DFT results

Within SCAN, F6FeTl (#148) (remark: doubtful: it includes the strain energy of another functional's geometry) is found to have an E_form of -2.25 eV atom⁻¹.

IrLiO6Sn2 (#146) was studied in HISS, where its cell volume per atom equals 11.0 Å³/atom.

Within r2SCAN, NaLiSn4Cl10 (I422) is found to have an E_form of -1.29 eV atom⁻¹.

Al5Ni2Pt (#44) was studied in SevenNet-l3i5 (machine-learned potential), where its E_form equals -0.52 eV atom⁻¹.

Within PBEsol, FeNi4Pd3 (#139) is found to have an elastic modulus C13 of 175.7 GPa, an elastic modulus C33 of 278.0 GPa, an elastic modulus C44 of 125.0 GPa, a largest single-site spin moment (m_max) of 3.015 μB, a ν_H of 0.311 and a longitudinal acoustic velocity (polycrystalline average) of 5.678 km/s.

Within r2SCAN+D3(BJ), Se4SnTa (#164) is found to have an average DOS within approximately ±0.2 eV of the Fermi level of 0.355 states/eV per atom.

NbSTe (Cm) was studied in SOGGA (remark: doubtful: the average over energy may be far from the value at the Fermi level itself, and can even change the other way), where its average DOS within approximately ±0.4 eV of the Fermi level equals 0.725 states/eV per atom.

Within r2SCAN+D3(BJ), C11H7N (#4) ((001) in-plane biaxial strain of +0.75%) is found to have a m_e* of 3.10 mₑ.

Within r2SCAN+D3(BJ), C16H6S6 (#15) (at p = 3 GPa) is found to have a lattice parameter a of 32.89 Å, a unit-cell edge length b of 3.606 Å, a unit-cell parameter c of 10.58 Å, a mass density of 2.108 g/cm³, an average distance from each atom to its closest neighbor of 1.328 Å and a d_min(S–first shell) of 1.716 Å. In experiments on C16H6S6 (C2/c), a = 33.689, b = 3.883, c = 11.105 Å (160 K, X-ray diffraction, on the paper's own axes).

V5Ir (Cmmm) was studied in LDA (remark: doubtful: it includes the strain energy of another functional's geometry), where its E_form equals -0.29 eV atom⁻¹.

ScRuZn5 (P4/mmm) (+2.4% biaxial strain in the (001) plane) was studied in MACE-MPA-0 (machine-learned potential) (remark: doubtful: it relaxed to a cell whose proportions differ from the given one's by over 8%), where its energy relative to the unstrained structure equals 3.700 meV atom⁻¹ and its average of the two in-plane principal stresses (tension taken as positive) equals 1.475 GPa.

Within r2SCAN, Fe4Sb4Se3S (P1) (at 20 GPa) (remark: doubtful) is found to have a directional harmonic mean hole mass ⟨1/m_h*⟩⁻¹ of 0.789 mₑ.

Within HSE06, Al3O14Si2TaZn3 (#150) is found to have a calculated energy gap of 5.08 eV.

SnV2 (#63) was studied in PBEsol, where its cell volume per atom equals 15.4 Å³/atom.

Within HSE06+D3(BJ), C12H12N2Te2 (#2) (at p = 4 GPa) (remark: doubtful: the cell isn't fully relaxed) is found to have a cell volume per atom of 9.3 Å³/atom. In the lab, C12H12N2Te2 (P-1) at ambient pressure shows a volume of 11.63 Å³/atom (93 K, diffraction).

ordered Zr0.75Ti0.25S2 (#215) was studied in WC (remark: doubtful), where its directional harmonic mean hole mass ⟨1/m_h*⟩⁻¹ equals 0.869 mₑ.

AsHgIn (#12) was studied in r2SCAN, where its cell volume per atom equals 24.3 Å³/atom.

Within r2SCANh, MgAl2SnO6 (P-3m1) (at 4.5 GPa) is found to have a calculated energy gap of 1.58 eV.

Within LDA, VRe (P21/m) is found to have a calculated energy gap of 0.00 eV.

MgSTe4Zn4 (#119) was studied in mTASK, where its calculated minimum direct energy gap equals 2.807 eV.

Ag6SbTa (#123) was studied in MACE-MPA-0 (machine-learned potential), where its E_form equals 0.27 eV atom⁻¹.

Within WC, HfSe6Sr2Ti (#99) is found to have an average DOS within approximately ±0.2 eV of the Fermi level of 0.190 states/eV per atom.

Rh4InAl3 (P4/mmm) (-1% biaxial strain in the (001) plane) was studied in r2SCAN, where its average DOS within approximately ±0.2 eV of the Fermi level equals 0.301 states/eV per atom, its energy relative to the unstrained structure equals 0.770 meV atom⁻¹ and its average of the two in-plane principal stresses (tension taken as positive) equals -1.083 GPa.

Within HSE06, Cd2HgSe4Zn (#6) is found to have a cell volume per atom of 27.6 Å³/atom.